DFT results

formula, space group, case, method, remark, result, experiment
YPtSn, "P6_3mc, #186", -, optB86b-vdW, -, calculated VBM–CBM gap 0.0 eV, -
SrSnCl6, "Fm-3m, #225", -, r²SCAN, doubtful, harmonic average of the effective mass of holes over crystal directions 2.273 m_0, -
InAl5As6, "C222, #21", -, HSE06, -, volume per atom 24 Å³ per atom, -
CoPt4Ni, "P4/mmm, #123", +0.75% [100] uniaxial strain, MACE-MPA-0 (machine-learned potential), -, "strain energy 0.631 meV atom⁻¹; σ (uniaxial, tension positive) 1.851 GPa", -
LaYMo2N6, Pm, -, r²SCANh, -, calculated VBM–CBM gap 2.2 eV, -
Cd2HgZnTe2SeS, "Pmm2, #25", -, HSE06, -, calculated density 6.028 g/cm3; average nearest-neighbor distance ⟨dNN⟩ 2.596 Å; cell length a 4.339 Å; b lattice parameter 8.816 Å; c-axis lattice parameter 6.172 Å; mean separation ⟨d⟩ between selenium and its 4 closest neighbors 2.683 Å, -
CdZn3Se2Te2, "Cm, #8", -, PBEsol, -, E_f -0.5 eV atom⁻¹, -
CoB, Pnma, -0.8% biaxial strain in the (001) plane, r²SCAN, -, volume per atom 7 Å³ per atom, unstrained CoB (Pnma): volume 7.86 Å³/atom (diffraction)
Ir5Cd, "P4/mmm, #123", in the unit cell of Pt5Cd, PBEsol, -, calculated VBM–CBM gap 0.0 eV, -
Nb3Co2Cu, "P-3m1, #164", "uniaxial strain ∥ [11-20]: +2%, transverse dimensions constant", r²SCAN, -, lowest optical phonon frequency at Γ (imaginary shown as negative) 107.6 cm⁻¹, -
Cu4ZrS4, "I-42m, #121", ε_biax = -1.6% in the (110) plane, MACE-MPA-0 (machine-learned potential), -, strain energy 4.225 meV atom⁻¹; avg. in-plane stress (+ = tension) -2.342 GPa, -
InAl2P2N, "I-4m2, #119", -, r²SCAN+rVV10, -, calculated minimum vertical band gap 0.668 eV, -